1. rhombohedral lithium bismuth niobium oxide (Li2BiNbO6) in R-3, rhombohedral: PBE (remark: without LO-TO splitting) highest phonon wavenumber at q = 0 (without LO–TO splitting) 721 cm-1
2. orthorhombic GeZrO4 in Cmmm, orthorhombic: PBEsol bulk modulus K 218 GPa [expt.: GeZrO4 (I41/a): bulk modulus 238 GPa (high-pressure angle-dispersive powder X-ray diffraction)]
3. orthorhombic chromic anhydride (CrO3) in Ama2, orthorhombic, -0.75% uniaxial strain along [001]: PBEsol theoretical smallest valence-to-conduction band gap at the same k-point 2.003 eV [expt.: unstrained CrO3 (Ama2): band gap 2.0 eV]
4. GaB3SbAs3 in R3m, Cm order with 50% unlike pairs: MACE-MPA-0 (machine-learned potential) atomic volume 17 Å^3/atom
5. trigonal hafnium oxide (Hf6O) in P-31m, trigonal: PBEsol crystal density 13.68 g/cm3, mean nearest-neighbour distance 2.239 Å, unit-cell edge length a 5.491 Å, lattice constant c 5.053 Å, d_avg (Hf site to first-shell neighbours) 2.239 Å
6. dhcp aluminium, started as P63/mmc: PBE bulk modulus K 77 GPa [expt.: Al (Fm-3m): bulk modulus 70 GPa (approximate)]
7. monoclinic ordered K0.8Na0.2Cl in C2/m, monoclinic: PBE electron band mass 0.45 m₀
8. orthorhombic Fe2CoPd2Ni intermetallic in Amm2, orthorhombic, +3% uniaxial strain along [010]: r2SCAN net spin moment 1.6 μB per atom
9. Pb2ZrTiO6 in P4/mmm: PBEsol unit-cell edge length a 4.048 Å, lattice constant c 8.020 Å, crystal density 8.206 g/cm3, mean nearest-neighbour distance 2.140 Å
10. SrPbTi2O6 in Amm2: MACE-MPA-0 (machine-learned potential) atomic volume 13 Å^3/atom
11. GeCrTe3, 2D sheet, +4% biaxial strain in its plane: MACE-MPA-0 (machine-learned potential) ΔE vs. the undeformed cell 25.27 meV/atom, average in-plane stress (tensile positive) 2.216 N/m
12. tetragonal ordered AuAl1.25Ga0.75 in P-42m, tetragonal, P-42m order with 58% unlike pairs: MACE-MPA-0 (machine-learned potential) Debye temperature ΘD from the average sound velocity 243.8 K
13. monoclinic lutetium indium tantalum oxide (LuInTa2O8) in P2, monoclinic, +3% biaxial strain in the (001) plane, other dimensions held: LDA electron band mass 2.08 m₀
14. hexagonal lead antimonide (PbSb) in P-6m2, hexagonal: LDA electronic density of states near the Fermi level (within about 0.2 eV) 0.531 states/eV per atom, mean magnitude of the group velocity on the Fermi surface 11.72 10⁵ m/s
15. Bi2Te3 in R-3m: LDA theoretical bandgap energy 0.2 eV [expt.: band gap 0.13 eV (trigonal)]
16. tetragonal barium bismuth vanadium oxide (Ba2BiVO6) in P4/mmm, tetragonal: CHGNet 0.3.0 (machine-learned potential) atomic volume 15 Å^3/atom
17. tetragonal VWGe2Si2 in P4/mmm, tetragonal, +1% biaxial strain in the (001) plane: SevenNet-0 (machine-learned potential) atomic volume 14 Å^3/atom
18. Ru2Si in Pnma, +2% biaxial strain in the (100) plane: PET-OMat-S (machine-learned potential) ΔE vs. the undeformed cell 12.97 meV/atom, average in-plane stress (tensile positive) 7.673 GPa
19. W2S3Te in P3m1: LDA atomic volume 19 Å^3/atom
20. hexagonal tungsten aluminum nitride (W2AlN) in P6_3/mmc, hexagonal, on the lattice of Ti2AlN: PBEsol mean nearest-neighbour distance 2.273 Å, average distance from the W site to its 3 nearest neighbors 2.120 Å
21. CuF in I4/mmm: rev-vdW-DF2 atomic volume 12 Å^3/atom
22. SmCuSn in P63mc: MACE-MPA-0 (machine-learned potential) formation energy from the elements -0.6 eV/atom
23. LiCuIn2Te4 in I-4: r2SCAN theoretical bandgap energy 1.0 eV
24. ZrNbF6 in Fm-3m, -1% biaxial strain in the (111) plane: SevenNet-l3i5 (machine-learned potential) ΔE vs. the undeformed cell 0.272 meV/atom, average in-plane stress (tensile positive) -0.215 GPa
25. trigonal NbMoS3Se in P3m1, trigonal, +3.6% biaxial strain in the (0001) plane: BLYP electronic density of states near the Fermi level (within about 0.2 eV) 0.505 states/eV per atom
26. tetragonal barium calcium zirconium oxide (BaCaZr2O6) in P4/mmm, tetragonal: r2SCAN (remark: doubtful) hole eff. mass (directional harmonic avg.) 1.318 m₀
27. monoclinic indium aluminum nitride (InAl5N6) in Cm, monoclinic: PBE atomic volume 11 Å^3/atom
28. orthorhombic Pt3Cd3In2 intermetallic in Pmm2, orthorhombic, on the lattice of Pt3Cd3Ge2: PBEsol electronic density of states near the Fermi level (within about 0.2 eV) 0.310 states/eV per atom
29. tetragonal TaNb2Ru3 intermetallic in P4/mmm, tetragonal: PBE (remark: without LO-TO splitting) highest phonon wavenumber at q = 0 (without LO–TO splitting) 206 cm-1
30. thortveitite-type Mg2As2O7 in C2/m, +3% biaxial strain in the (010) plane: PET-OMat-S (machine-learned potential) atomic volume 13 Å^3/atom [expt.: unstrained Mg2As2O7 (C2/m): volume 11.77 Å³/atom (diffraction)]
31. Sn2Ge3 in R-3m: GFN1-xTB (tight binding) atomic volume 28 Å^3/atom
32. MoSiC2 in P3m1, +3% biaxial strain in the (10-10) plane: PET-MAD-S 1.6 (machine-learned potential) ΔE vs. the undeformed cell 26.07 meV/atom, average in-plane stress (tensile positive) 11.86 GPa